Computed values

DFT-PBE run on C54-titanium disilicide(001) surface, slab thickness = 6.4 Å finished: E_vac − EF = 3.79 eV; vs observed: TiSi2 (Fddd): work function = 3.95 eV
DFT-PBE run on titanium(11-20) surface (P6/mmm), slab thickness = 4.5 Å finished: E_vac − EF = 3.91 eV; vs observed: Ti (P63/mmc): work function = 4.3 eV (approximate value)
rVV10 run on TaNbRu2 (P4/mmm), (110) surface, 4.3 Å film finished: E_vac − EF = 4.58 eV
DFT-PBEsol run on Mo1 N1 Ta1(100) surface (P4/nmm), slab thickness = 4.6 Å finished: E_vac − EF = 4.22 eV
DFT-PBEsol run on elemental iron, slab cut parallel to the (111) plane, about 7 Å thick, with nickel in place of the outermost iron finished: E_vac − EF = 4.63 eV
DFT-PBEsol run on orthorhombic silver(I) selenide(001) surface, slab thickness = 15.4 Å finished: E_vac − EF = 5.17 eV
DFT-PBEsol run on Al2 Ga2 Pt1 Zn1(010) surface (R3m), slab thickness = 6.3 Å finished: E_vac − EF = 4.52 eV
DFT-PBE run on hcp Ni (P63/mmc), (11-20) surface, 5.0 Å film finished: E_vac − EF = 4.43 eV; vs observed: Ni (Fm-3m): work function = 4.9 eV (photoelectric)
DFT-r2SCAN run on Hf1 Pd1 Si1, slab cut parallel to the (001) plane, roughly 11 angstroms thick finished: E_vac − EF = 3.86 eV
DFT-PBEsol run on AlSb (F-43m), (110) surface, 6.5 Å film finished: E_vac − EF = 4.97 eV; vs observed: work function = 4.86 eV (single crystal, (110) face, 300 K)
DFT-PBEsol run on NaCl-type hafnium monocarbide(110) surface, slab thickness = 8.1 Å finished: E_vac − EF = 3.80 eV; vs observed: HfC (Fm-3m): work function = 3.47 eV (298 K)
AM05 run on Al1 Ga1 O3, Hg(Ga) in a sheet, 1 of 7 replaced (remark: doubtful) finished: E_vac − EF = 8.31 eV
DFT-PBE run on Nb1 Si4 Ti1(110) surface (F222), slab thickness = 8.4 Å finished: E_vac − EF = 4.19 eV
DFT-PBEsol run on 1T-nickel ditelluride(10-10) surface (P-3m1), slab thickness = 16.6 Å finished: E_vac − EF = 4.82 eV; vs observed: NiTe2 (P-3m1): work function = 4.5 eV (single crystal, (0001) face, 300 K, low-energy cutoff in two-photon photoemission)
PW91 run on Hf2TiC3 (Immm), (001) surface, 19.1 Å film finished: E_vac − EF = 3.38 eV
DFT-PBEsol run on Mo2Co (I4/mcm), (101) surface, 3.7 Å film finished: E_vac − EF = 4.48 eV